DFT results

When Pd₂GeSb (space group Pmc2₁, #26) is calculated with PET-OMAD-S (machine-learned potential), the shear modulus (VRH average) is 37.98 GPa, the Hill Young's modulus EH is 102.9 GPa, the ν (Hill average) is 0.355, the polycrystalline longitudinal sound velocity is 4.217 km/s, the transverse sound velocity vt of the polycrystalline aggregate is 2.001 km/s and the θD^el is 256.6 K. When the barium cadmium tin telluride BaCdSn₂Te₄ (space group P2/m, #10) is calculated with HISS+SOC, the calculated band-gap energy is 0.00 eV. When InGa₂PAs₂ (space group Cm, #8) is calculated with hybrid DFT (HSE06), the calculated band-gap energy is 1.18 eV. We ran DFT-PBEsol on CrTiSi₃C₅ (space group P3m1, #156) and found that its V/N is 11.0 Å3/atom. When Cs2SnBr4I2 (space group I4/mmm) is calculated with DFT (r2SCAN), the conduction-band effective mass is 0.36 mₑ. We ran DFT (r2SCAN) on the scandium tin oxide Sc₄SnO₈ (space group C2/m, #12) and found that its ε(0) is 12.1. We ran DFT (LDA) on CuInSe2 (space group P-4m2) (-1.5% biaxial strain in the (001) plane) and found that its V/N is 23.9 Å3/atom. In experiments on unstrained CuInSe2 (I-42d), the volume is 24.26 Å³/atom (diffraction). When the rubidium calcium cadmium arsenide Rb₂CaCdAs₂ (space group P4̄m2, #115) is calculated with DFT (r2SCAN), the density ρ is 4.139 g/cm³, the average nearest-neighbor distance is 3.141 Å, the a-axis length is 4.818 Å, the c-axis length is 8.180 Å and the mean Ca-site bond distance (CN = 4) is 2.889 Å. When Sc3IrRh2Ga3 (space group P-62m) is calculated with DFT (r2SCAN), the phonon contribution to the basal-plane electrical resistivity at room temperature is 46.29 μΩ-cm, the c-axis ρe-ph at room temperature is 26.91 μΩ-cm, the electron-phonon mass enhancement parameter λ is 0.500 and the mean free path le of conduction electrons at room temperature is 6.079 nm. We ran DFT-PBEsol on CaSc₂Pd₃ intermetallic (space group P4/mmm, #123) and found that its calculated band-gap energy is 0.00 eV. We ran optB86b-vdW on MgLa₂Zn intermetallic (space group Fm3̄m, #225) and found that its calculated band-gap energy is 0.00 eV. When the chromium gallium niobium oxide CrGaNb₂O₈ (space group C2/m, #12) is calculated with DFT (r2SCAN), the magnetization M is 0.25 Bohr magnetons per atom. We ran DFT-PBEsol on ZrCuIn (space group P63/mmc) (on the lattice of ZrAuIn) and found that its ρλ along the c-axis is 33.62 10⁻¹⁶ Ω m². We ran PET-MAD-S 1.6 (machine-learned potential) on Hg₅SSe₃Te (space group R3m, #160) and found that its lowest zone-center optical phonon frequency (negative if imaginary) is 15.73 cm⁻¹. We ran DFT (r2SCAN) on the barium gold arsenide BaAu₂As₂ (space group P2₁/m, #11) and found that its θD^el is 188.7 K. When PbGe₃C₂ (space group P3m1, #156) (at 5 GPa) is calculated with DFT (r2SCAN) (remark: doubtful), the D(E) averaged from about 0.2 eV below to about 0.2 eV above EF is 0.110 states/eV per atom. When CdSnTeO₆ (space group P312, #149) is calculated with BEEF-vdW, the elastic stiffness c13 is 51.97 GPa, the elastic stiffness c33 is 110.5 GPa, the elastic stiffness c44 is 28.63 GPa, the ν (Hill average) is 0.313, the polycrystalline longitudinal sound velocity is 5.066 km/s and the transverse sound velocity vt of the polycrystalline aggregate is 2.644 km/s. When CuAl₃Sb₂Te₂ (space group P4̄m2, #115) is calculated with r²SCAN+SOC, the calculated lowest direct bandgap is 1.090 eV. We ran MACE-MPA-0 (machine-learned potential) on MgScGa₆ intermetallic (space group P4/mmm, #123) and found that its lowest zone-center optical phonon frequency (negative if imaginary) is 55.51 cm⁻¹. We ran LDA+SOC on KIF₂ (space group P6₃/mmc, #194) (ε_biax = -3% in the (101̄0) plane) (remark: without LO-TO splitting) and found that its ω_max(Γ) is 489 cm⁻¹. When the cesium beryllium arsenide CsBeAs (space group P6̄m2, #187) is calculated with DFT-PBEsol, the hole effective mass mh* harmonically averaged over directions is 0.378 mₑ, the shear modulus (VRH average) is 28.12 GPa, the Hill Young's modulus EH is 68.23 GPa, the energy relative to the C2/m phase is 94.18 meV atom⁻¹ and the ν (Hill average) is 0.213. We ran PET-OMat-S (machine-learned potential) on Ta₃Nb₃As₃Sb₂P (space group C2, #5) and found that its E_form is -0.40 eV per atom. We ran DFT-PBEsol on Mn₄Pt₃Ni intermetallic (space group P4/mmm, #123) (keeping the Mn₄Co₃Ni lattice) (remark: without LO-TO splitting) and found that its ω_max(Γ) is 388 cm⁻¹. When the cadmium zinc telluride Cd₄ZnTe₅ (space group R3m, #160) is calculated with rVV10, the hole effective mass mh* harmonically averaged over directions is 0.115 mₑ. When CrGeF6 (space group P-1) (on the lattice of CuGeF6) is calculated with r²SCAN-L, the maximum spin magnetic moment on a single atom is 3.680 Bohr magnetons. We ran PET-OMat-S (machine-learned potential) on Ni₃Zn₂Al intermetallic (space group Cmmm, #65) and found that its lowest zone-center optical phonon frequency (negative if imaginary) is 121.1 cm⁻¹. When Li₆S₂Se (space group I4/mmm, #139) (ε_biax = -0.75% in the (001) plane) is calculated with DFT (r2SCAN) (remark: without LO-TO splitting), the ω_max(Γ) is 487 cm⁻¹. When MnGeF₆ (space group P1̄, #2) is calculated with DFT (r2SCAN), the magnetization M is 0.00 Bohr magnetons per atom. We ran DFT-PBEsol on Ca₄AsSe₂Cl (space group I4/mmm, #139) (remark: doubtful) and found that its conduction-band effective mass is 0.39 mₑ. When CaAuLi intermetallic (space group Imm2, #44) (at 3 GPa) is calculated with DFT (r2SCAN), the V/N is 20.6 Å3/atom. We ran PET-MAD-S 1.6 (machine-learned potential) on In2Ga3AlP6 (space group P3m1) and found that its shear modulus (VRH average) is 41.13 GPa, its Hill Young's modulus EH is 104.1 GPa, its elastic stiffness c11 is 131.8 GPa, its elastic stiffness c12 is 51.21 GPa, its elastic stiffness c13 is 33.59 GPa and its elastic stiffness c33 is 165.6 GPa. When the indium aluminum nitride InAl₂N₃ (space group Imm2, #44) (ε_biax = -0.5% in the (010) plane) is calculated with vdW-DF-cx, the strain energy is 0.729 meV atom⁻¹ and the mean in-plane stress σ∥ (positive = tensile) is -1.820 GPa.